First-principles data

Y2Li2In (space group P4/mbm) by PET-OMat-S (machine-learned potential) → elastic tensor component C11 43.24 GPa, elastic tensor component C12 50.61 GPa, elastic tensor component C13 26.43 GPa, elastic tensor component C33 57.93 GPa, elastic tensor component C44 20.05 GPa
Y6ScAlN8 (space group P2/m) by GW (G₀W₀@HSE06) → calculated band gap 1.17 eV
Li2Ta2SeTe3 (space group P3m1), at 4 GPa by r²SCAN → hole conductivity effective mass (directional harmonic mean) 0.689 m₀
RuPtNi4Si6 (space group Pmm2) by SevenNet-l3i5 (machine-learned potential) (remark: doubtful: it relaxed to a cell whose proportions differ from the given one's by over 8%) → heat of formation -0.50 eV/atom
In4Si3GeO14 (space group R-3m) by HSE06 → heat of formation -2.13 eV/atom
MgB2GeO6 (space group R-3), +4.5% shear strain between [1-100] and [0001] by GW (G₀W₀@r²SCAN) → calculated band gap 7.61 eV
Zn5S3Se2 (space group R3m), -2.25% uniaxial strain along [0001], other dimensions held by PBEsol → m_e* 0.14 m₀
CIP (space group Pmmn) by PET-OMat-S+D3(BJ) (machine-learned potential) → Voigt–Reuss–Hill shear modulus 6.64 GPa, Young's modulus (Voigt–Reuss–Hill average) 15.07 GPa, Poisson's ratio ν_H in the Hill approximation 0.134
HfTe5 (space group Cmcm) by HSE06 (remark: doubtful: it includes the strain energy of another functional's geometry) → heat of formation -0.54 eV/atom
Na5AgAs2 (space group R-3m) by PET-OMat-S+D3(BJ) (machine-learned potential) → compression modulus 30 GPa
carbon disulfide (space group P42/mnm) by GLLB-SC → m_e* 1.79 m₀
calcium stannate (space group I4/mcm) by HSE06 → calculated minimum direct band gap 4.058 eV
CoPt3 (space group Cmmm) by HISS → total magnetic moment per atom 0.86 Bohr magnetons per atom [experiment: Co0.25Pt0.75 (Pm-3m): saturation moment per atom 0.61 μB]
Fe6InGaB (space group P-6), no spin by BEEF-vdW → cell volume per atom 11.7 Å^3/atom
Cs4AsI (space group R-3m) by PET-MAD-S 1.6 (machine-learned potential) → cell volume per atom 58.8 Å^3/atom
Ga2Al2PSb3 (space group C2) by MACE-MPA-0 (machine-learned potential) → Θ_D (elastic) 280.8 K
cubic iron(III) fluoride (space group Pm-3m), spins up-down-up-down by LDA (VWN) → density of states within about 0.4 eV of the Fermi energy 0.332 states/eV per atom, largest local magnetic moment (spin contribution) 3.901 μB, ΔE vs. the FM-start solution -91.22 meV per Fe atom [experiment: FeF3 (pyrochlore, Fd-3m): ordered moment 3.32 μB (for Fe, neutron diffraction)]
Mo3WO12 (space group Cm) by HSE06 → strong-absorption onset (α = 10 μm⁻¹) 4.121 eV, R(589 nm) 17.35 %, real part of the complex refractive index at 589 nm 2.428, extinction coefficient at 589 nm 0.000, real part of the complex refractive index at 193 nm 2.120, extinction coefficient at 193 nm 1.669
HfTi2Se6 (space group P-31m), P-31m order with 67% unlike pairs by r²SCAN+D3(BJ) → lattice parameter a 6.260 Å, cell length c 6.085 Å, ρ_calc 6.015 g/cm^3, average nearest-neighbor distance 2.572 Å
tetragonal calcium titanate (space group I4/mcm), -1.5% uniaxial strain along [001] by r²SCAN (remark: doubtful) → m_e* 0.80 m₀
SrPdBr6 (space group R-3), +2% uniaxial strain along [1-100], other dimensions held by LDA → ΔE vs. the undeformed cell 1.843 meV atom⁻¹, applied uniaxial stress (σ > 0 for tension) 1.020 GPa
PbCd2SeTe2 (space group P3m1), at 1 GPa by PBEsol → calculated minimum direct band gap 0.434 eV
SrAg2GeS2Se2 (space group P1), P1 order with 56% unlike pairs by HSE06 → ρ_calc 5.068 g/cm^3, average nearest-neighbor distance 2.441 Å, lattice parameter a 6.936 Å, lattice constant b 7.204 Å, cell length c 7.843 Å
RuSn8 (space group P-62m) by r²SCAN → calculated band gap 0.00 eV
Fe3Pd8 (space group C2/m) by PBEsol+SOC → density of states within about 0.4 eV of the Fermi energy 0.891 states/eV per atom, largest local magnetic moment (spin contribution) 3.233 μB, maximum magnitude of the site-projected orbital moment 0.075 μB
TaHg3 (space group P-6m2) by r²SCAN (remark: without LO-TO splitting) → highest optical phonon frequency at Γ 152 cm-1
willemite-II silicon nitride (space group I-43d), +1% biaxial strain in the (001) plane by PBEsol → minimum optical phonon frequency ω_min at the Γ point (imaginary modes negative) 269.8 cm-1, relative permittivity ε_r (electronic contribution, averaged over directions) 4.754, n_avg (long-wavelength limit, mean over directions) 2.180, Δn (n_e − n_o) -0.008 [experiment: unstrained Si3N4 (amorphous, noncrystalline): refractive index 1.998 (at 1240 nm); unstrained Si3N4 (phase not stated): electronic permittivity 4]
Ba3PbSn2O9 (space group P-3m1) by MACE-MPA-0 (machine-learned potential) → cell volume per atom 15.2 Å^3/atom
CoInPd4 (space group Pm) by r²SCAN → total magnetic moment per atom 0.38 Bohr magnetons per atom
SbTe (space group Fm-3m), on the lattice of AsTe by r²SCAN → density of states within about 0.2 eV of the Fermi energy 0.470 states/eV per atom, average v_F 16.01 10⁵ m/s
H4MnAs3NS6 (space group R3), +1.5% biaxial strain in the (0001) plane by r²SCAN0 → calculated band gap 4.00 eV [experiment: unstrained H4MnAs3NS6 (R3): band gap 2.08 eV (optical absorption edge)]
Y6C2N (space group C2/m) by r²SCAN → shortest bond length from Y to its first coordination sphere 2.430 Å, d_max from Y to its first coordination shell 2.523 Å